NbRu$_{3}$O$_{8}$ (space group C2/m), at 20 GPa; WC (remark: doubtful: it relaxed to a cell whose proportions differ from the given one's by over 8%); average DOS within approximately ±0.4 eV of the Fermi level 0.561 states/eV per atom
2H-ScCuO$_{2}$ (space group P6$_{3}$/mmc); rigid-ion Morse (force field); mean atomic volume 12.7 Å³/atom [experimental value: volume = 12.79 Å³/atom (250 K, diffraction)]